At the HSE06@PBE level, a neutral O vacancy defect in antiperovskite Li3OCl (40-site supercell) shows a calculated largest gap near EF of 3.688 eV and a calculated HOMO-LUMO energy gap ΔEHL of 2.519 eV.
According to DFT (LDA), a neutral F vacancy defect (2-fold site) in TlAlF4 in I4/mcm, No. 140 (24-site supercell) (remark: doubtful: the moment doesn't fit the electron count, so bands are partly filled on this k-mesh) has a calculated largest gap near EF of 3.143 eV and a calculated HOMO-LUMO energy gap ΔEHL of 0.000 eV.
In the lab, Sn3SSe5 (alloy, P-3m1) shows an optical gap of 1.41 eV (300 K, piezoreflectance). At the PBE0@PBE level, Sn3SSe5 in P3m1, No. 156 shows a calculated largest gap near EF of 1.806 eV and a calculated HOMO-LUMO energy gap ΔEHL of 1.806 eV.
According to mBJ, Si5GeN8 in Pm has a calculated largest gap near EF of 4.997 eV and a calculated HOMO-LUMO energy gap ΔEHL of 4.997 eV.
Measurements on GaP (phase not stated) find a band gap of 2.26 eV (near room temperature). At the hybrid DFT (HSE06) level, GaP in P3m1 shows a calculated largest gap near EF of 2.190 eV and a calculated HOMO-LUMO energy gap ΔEHL of 2.190 eV.
At the PBE0 level, BiScAl2O6 in R3, No. 146 shows a calculated largest gap near EF of 4.920 eV and a calculated HOMO-LUMO energy gap ΔEHL of 4.920 eV.
According to DFT (r2SCAN), an atomically thin sheet of GeSSe has a calculated largest gap near EF of 0.374 eV and a calculated HOMO-LUMO energy gap ΔEHL of 0.374 eV.
At the HSE06@PBE level, Ca3AsCl3 in Pm-3m, No. 221 shows a calculated largest gap near EF of 2.909 eV and a calculated HOMO-LUMO energy gap ΔEHL of 2.909 eV.
At the DFT-PBEsol level, neutral interstitial Ar in Al4N3P in P-43m, No. 215 (64-site supercell) (remark: doubtful: the cells may differ in a second way, such as a distortion that only some of them made, so their differences needn't come from the stated change) shows a calculated largest gap near EF of 1.428 eV and a calculated HOMO-LUMO energy gap ΔEHL of 1.428 eV.
When undoped BAs (F-43m) is measured, the band gap is 1.8 eV (approximate value). At the optB88-vdW level, a neutral B-on-As antisite defect in cubic BAs in F-43m, No. 216 (54-site supercell) shows a calculated largest gap near EF of 1.139 eV and a calculated HOMO-LUMO energy gap ΔEHL of 0.000 eV.
According to PBEsol0, an Ag-on-Hg substitution in HgAlInS2Se2 in C2, No. 5 (1 of 5 replaced) has a calculated largest gap near EF of 1.381 eV, a calculated HOMO-LUMO energy gap ΔEHL of 1.218 eV, a total spin moment per cell of 1 Bohr magnetons and a largest on-site spin moment of 0.165 Bohr magnetons.
As measured, Ta2O5 (phase not stated) has a band gap of 4.0 eV (n-type). At the HSE06@PBE level, a neutral O vacancy defect (site 1 of 3) in Ta2O5 in Pbam, No. 55 (28-site supercell) shows a calculated largest gap near EF of 3.469 eV and a calculated HOMO-LUMO energy gap ΔEHL of 1.070 eV.
According to DFT-PBE, a neutral Ga-on-In antisite defect (site 1 of 3) in In3GaAl2N6 in Cm, No. 8 (36-site supercell) has a calculated largest gap near EF of 0.845 eV and a calculated HOMO-LUMO energy gap ΔEHL of 0.845 eV.
At the HSE03 level, Sn2SSe3 in P-3m1, No. 164 shows a calculated largest gap near EF of 1.171 eV and a calculated HOMO-LUMO energy gap ΔEHL of 1.171 eV.
According to DFT (LDA), a neutral N vacancy (site 1 of 6) in InAl2N3 in Cm (36-atom cell) has a calculated largest gap near EF of 2.406 eV and a calculated HOMO-LUMO energy gap ΔEHL of 0.000 eV.
Measurements on Mo0.25W0.75S2 (alloy, P63/mmc) find a band gap of 2.27 eV (1 layer, 300 K, scanning tunnelling spectroscopy). According to DFT-PBE, MoW3S8 in Imm2, No. 44 has a calculated largest gap near EF of 0.833 eV and a calculated HOMO-LUMO energy gap ΔEHL of 0.833 eV.
Experimentally, undoped KI (phase not stated) has a band gap of 6.31 eV (10 K). At the HSE06@PBE level, Te substituting for I in KI in Immm (under -2.25% of biaxial strain in the (110) plane, 6.25% Te) shows a calculated largest gap near EF of 2.854 eV, a calculated HOMO-LUMO energy gap ΔEHL of 1.196 eV, a total spin moment per cell of 1 Bohr magnetons and a largest on-site spin moment of 0.335 Bohr magnetons.
According to PBE0@PBE, a neutral O vacancy defect in L-SbOF (24-site supercell) has a calculated largest gap near EF of 2.981 eV and a calculated HOMO-LUMO energy gap ΔEHL of 2.981 eV.
According to HSE06@PBE, In4AlGaP4As2 in P2, No. 3 has a calculated largest gap near EF of 1.434 eV and a calculated HOMO-LUMO energy gap ΔEHL of 1.434 eV.
In experiments on undoped LiBO2 (P21/c), the optical gap is 7.56 eV (vacuum-UV transmission cutoff). According to HSE06@PBE, a N-on-O substitution (4-fold site) in alpha-LiBO2 (1 of 16 replaced) (remark: doubtful) has a calculated largest gap near EF of 3.410 eV.
As measured, Si0.5Ge0.5 (alloy, amorphous) has an optical gap of 1.43 eV (film, hydrogenated a-Si,Ge:H, about 50 at.% Ge, magnetron sputtered, Tauc plot). At the DFT-PBEsol level, SiGe in C2/m (under -1% of biaxial strain in the (11-20) plane ({110} on the underlying cubic axes)) shows a calculated largest gap near EF of 0.256 eV and a calculated HOMO-LUMO energy gap ΔEHL of 0.256 eV.
At the DFT-PBE level, a neutral La-on-Y antisite defect in LaYAl2O6 in R32, No. 155 (40-site supercell) shows a calculated largest gap near EF of 4.430 eV and a calculated HOMO-LUMO energy gap ΔEHL of 4.430 eV.
Experiment gives Nb2O5 (phase not stated) a band gap of 3.4 eV (n-type). According to vdW-DF-cx, a Ru-on-Nb substitution in R-Nb2O5 (doped with 12.5% ruthenium) (remark: doubtful) has a calculated largest gap near EF of 0.495 eV.
According to DFT-PBE, Hf2ZrTiO8 in Cmm2, No. 35 has a calculated largest gap near EF of 2.482 eV and a calculated HOMO-LUMO energy gap ΔEHL of 2.482 eV.